TiNiAs [Pnma] was studied in r²SCAN, where its volume equals 14 Å^3/atom.

Within r²SCAN, orthorhombic Li$_{9}$MoO$_{32}$Tc$_{7}$ [Amm2] is found to have a crystal density of 3.55 g/cm³, an energy relative to competing phases of 18 meV per atom and a cohesive energy of 5.00 eV atom⁻¹.

Within r²SCAN, hexagonal CoP$_{2}$Pa$_{2}$ [P6$_{3}$/mmc] (remark: the magnetic order is undecided) is found to have a net spin moment of 0.1 μB per atom.

α-AgGaO$_{2}$ [R$\bar{3}$m] was studied in r2SCAN+rVV10, where its net spin moment equals 0.0 μB per atom.

monoclinic Fe$_{5}$O$_{8}$ [C2/m] was studied in r²SCAN, where its crystal density equals 4.88 g/cm³, its energy relative to competing phases equals 48 meV per atom and its cohesive energy equals 5.12 eV atom⁻¹.

Within r²SCAN, rhombohedral InO$_{3}$Sc [R$\bar{3}$] is found to have a crystal density of 5.65 g/cm³, an energy relative to competing phases of 37 meV per atom and a cohesive energy of 5.81 eV atom⁻¹.

Within PBE, orthorhombic Mg$_{2}$N$_{5}$U$_{2}$ [Cmmm] is found to have a largest local moment of 0.40 μB, a net magnetization of 0.08 T, an abs(P(E$_{F}$)) of 100 % and an energy change from FM to the most stable non-FM ordering of 1 meV per magnetic atom.

Within r2SCAN+rVV10, hexagonal Cl$_{3}$CoH$_{4}$N [P6$_{3}$] is found to have an energy change from FM to the most stable non-FM ordering of -63 meV per magnetic atom.

orthorhombic MnS$_{2}$ [Pnnm] was studied in r2SCAN+rVV10, where its heat of formation equals -0.7 eV atom⁻¹. In the lab, MnS2 (hauserite, Pa-3) shows a formation enthalpy of -223.8 kJ/mol (298.15 K).

Within r²SCAN, LaRhTe [Pnma] is found to have a volume of 25 Å^3/atom.

Within r²SCAN, rhombohedral GeMg$_{4}$Sb$_{2}$Sr [R$\bar{3}$m] is found to have a net spin moment of 0.0 μB per atom.

cubic Cu$_{4}$MgTm [F$\bar{4}$3m] was studied in r²SCAN, where its heat of formation equals -0.3 eV atom⁻¹.

Within PBE, YCr3B4S12 [R32] is found to have a volume of 18 Å^3/atom.

CaMnO3 [Pnma] was studied in PBE, where its largest local moment equals 2.28 μB, its net magnetization equals 0.00 T and its energy change from FM to the most stable non-FM ordering equals -59 meV per magnetic atom. Experiment gives it an ordered moment of 2.6 μB (for Mn).

TaMnPt2Sn2 [P-4m2] was studied in r²SCAN, where its volume equals 20 Å^3/atom.

orthorhombic Ni$_{8}$O$_{9}$ [Immm] was studied in r2SCAN+U (remark: the magnetic order is undecided), where its net spin moment equals 0.0 μB per atom.